Calculated properties

compound, space group, case, functional, remark, result, measured
Pb2AsI, "Amm2, orthorhombic", under an applied pressure of 3 GPa, HSE06@PBE, -, computed smallest direct gap 0.575 eV, -
zirconium(I) chloride, -, "two-dimensional structure, biaxial in-plane strain ε = +0.8%", GGA-PBEsol, -, "energy relative to the unstrained cell 1.320 meV/atom; mean in-plane stress, positive in tension 1.016 N/m", -
CaZrO2F2, "R3m, rhombohedral", -, GGA-PBEsol, -, volume 12 Å³/atom, -
Mg2CdHgTe4, Cm, -1.5% biaxial strain in the (001) plane, MACE-MPA-0 (machine-learned potential), -, volume 35 Å³/atom, -
La4CoZnO8, "Cmmm, orthorhombic", -, PBE+U, -, volume 14 Å³/atom, -
Ba2CaOsO6, "Fm-3m, cubic", -, rev-vdW-DF2, -, density of states within about 0.2 eV of the Fermi level 0.522 states/eV per atom; spin polarisation near the Fermi level 68.31 %; largest spin moment on one atom 1.149 μB, -
MgCl2, P-4m2, -, PET-OMat-S+D3(BJ) (machine-learned potential), -, volume 26 Å³/atom, MgCl2 (P-3m1): volume = 22.68 Å³/atom (diffraction)
ordered GaTe0.25Se0.75, "P3m1, trigonal", +1.2% axial strain in the [11-20] direction, PBE+rVV10L, -, hole mass (harmonic mean over directions) 0.122 m_e, -
2H-carborundum, -, -, GGA-PBE, without LO-TO splitting, highest zone-center phonon frequency 815 cm-1, "SiC (3-layer polytype, F-43m): highest zone-centre phonon = 795 cm⁻¹ (Raman)"
Mg3Na2P2S, P4/mmm, "-2.4% biaxial strain in the (001) plane, other dimensions held", GGA-PBEsol, -, lowest optical phonon at the zone centre (negative if imaginary) 90.87 cm⁻¹, -
PtNiGeSi, "Pmn21, orthorhombic", -0.8% axial strain in the [001] direction, GGA-PBEsol, -, computed band gap 0.0 eV, -
Cd3ZnTe2Se2, "Cmm2, orthorhombic", +1% (010) biaxial strain, PET-OMat-S (machine-learned potential), -, volume 32 Å³/atom, -
HgZn3Se2Te2, "Pmm2, orthorhombic", "+1.5% [100] uniaxial strain, lateral dimensions fixed", GGA-PBEsol, -, "energy relative to the unstrained cell 1.458 meV/atom; uniaxial stress, positive in tension 1.281 GPa", -
WMoC2O2, "Cm, monoclinic", "+2% [010] uniaxial strain, lateral dimensions fixed", PBE+D3(BJ), -, computed band gap 0.0 eV, -
SnAg2In, "Fm-3m, cubic", under an applied pressure of 12 GPa, DFT-LDA, -, volume 18 Å³/atom, -
antiperovskite Ti3InN, -, +1.5% axial strain in the [110] direction, SevenNet-0+D3(BJ) (machine-learned potential), -, lowest optical phonon at the zone centre (negative if imaginary) 148.1 cm⁻¹, -
K3BiNb2O9, "P4mm, tetragonal", +3.6% (001) biaxial strain, PET-OMAD-S (machine-learned potential), -, volume 14 Å³/atom, -
ordered Mg0.8Zn0.2O, "I4/m, tetragonal", -1% (001) biaxial strain, rigid-ion Morse (force field), -, volume 9 Å³/atom, -
Li2HfTeO6, "R3, rhombohedral", -, MACE-MPA-0+D3(BJ) (machine-learned potential), -, formation energy -2.4 eV/atom, -
TaMo5N6, "P-6m2, hexagonal", -, PET-OMat-S (machine-learned potential), -, volume 10 Å³/atom, -
Lu3Sb3V2O14, "C2, monoclinic", -, r²SCAN, -, net magnetic moment 0.0 μB/atom, -
TiSi3C4, "P-4m2, tetragonal", -, GFN1-xTB (tight binding), -, hole mass (harmonic mean over directions) 1.224 m_e; shear modulus (Hill average) 85.69 GPa; Young's modulus (Hill average) 222.7 GPa; elastic constant C11 362.7 GPa; elastic constant C12 75.33 GPa, -
PtPdGeSi, "Pm, monoclinic", -, PET-OMat-S (machine-learned potential), -, shear modulus (Hill average) 50.36 GPa; Young's modulus (Hill average) 134.9 GPa; Poisson's ratio (Hill average) 0.340; longitudinal speed of sound in a polycrystal 4.459 km/s; transverse speed of sound in a polycrystal 2.198 km/s; elastic Debye temperature 291.4 K, -
ScInGa2O6, R3, -1% uniaxial strain along [1-100], DFT-LDA, -, computed band gap 2.7 eV, -